Computed values

Q: What does CHGNet 0.3.0 (machine-learned potential) give for L12 Ru3Nb (-2.4% biaxial (001) strain at constant perpendicular cell length) (remark: without LO-TO splitting)?
A: The maximum zone-center phonon frequency (no LO-TO splitting) is 143 cm^-1.

Task: estimate the MACE-MPA-0 (machine-learned potential) result for ordered Sn0.125Si0.875 (space group P-43m) (+1% biaxial (001) strain at constant perpendicular cell length) (remark: without LO-TO splitting).
Answer: maximum zone-center phonon frequency (no LO-TO splitting) 411 cm^-1

Task: estimate the SevenNet-l3i5 (machine-learned potential) result for L12 Fe3Ga (space group Pm-3m) (remark: without LO-TO splitting).
Answer: maximum zone-center phonon frequency (no LO-TO splitting) 251 cm^-1

Q: What does AM05 give for half-Heusler FeNiSb (remark: not the ground state; without LO-TO splitting)?
A: The maximum zone-center phonon frequency (no LO-TO splitting) is 240 cm^-1.

Q: What does GGA-PBE give for RuO2 (space group P42/mnm) (remark: without LO-TO splitting)?
A: The maximum zone-center phonon frequency (no LO-TO splitting) is 679 cm^-1.
Measurements on it find a highest zone-centre phonon of 716 cm⁻¹ (rutile, single crystal, B2g, highest of Raman-active modes only, Raman scattering).

Q: What does GGA-PBE give for rocksalt sodium fluoride (space group Fm-3m) ((111) plane strained biaxially by -2%) (remark: without LO-TO splitting)?
A: The maximum zone-center phonon frequency (no LO-TO splitting) is 248 cm^-1.
In the lab, unstrained NaF (Fm-3m) shows a highest zone-centre phonon of 250.5 cm⁻¹.

Q: What does PET-OMAD-S (machine-learned potential) give for BiSbTe3 (space group Immm) (remark: without LO-TO splitting)?
A: The maximum zone-center phonon frequency (no LO-TO splitting) is 144 cm^-1.
When BiSbTe3 (alloy, R-3m) is measured, the highest zone-centre phonon is 155.5 cm⁻¹ (Raman).

Q: What does GGA-PBEsol give for IrSbS (space group Pca21) (remark: without LO-TO splitting)?
A: The maximum zone-center phonon frequency (no LO-TO splitting) is 362 cm^-1.